First-principles data

formula, space group, system, method, mean atomic volume [Å^3/atom], expt.
InGa3Al2P6, Pm, +1% uniaxial strain along [010], PBE, 21.8, -
In7As2Sb5, R3m, -, LDA, 32.0, -
Tl2Y2S3O, Pm, -, PBE, 25.2, -
Ba2YNbO6, Fm-3m, -, PBEsol, 14.9, volume 14.99 Å³/atom (diffraction)
gamma-TiCu, P4/nmm, at 5 GPa, EAM (force field), 14.2, TiCu (P4/nmm) at ambient pressure: volume 14.22 Å³/atom (diffraction)
Se, P3_121, -0.8% biaxial strain in the (0001) plane, SevenNet-l3i5+D3(BJ) (machine-learned potential), 25.1, unstrained Se (P3221): volume 27.10 Å³/atom (diffraction)
TaSi, Cmmm, -, PBE, 15.8, -
Ge2SbGaTe5, P3m1, -0.8% biaxial strain in the (0001) plane, rev-vdW-DF2, 28.2, -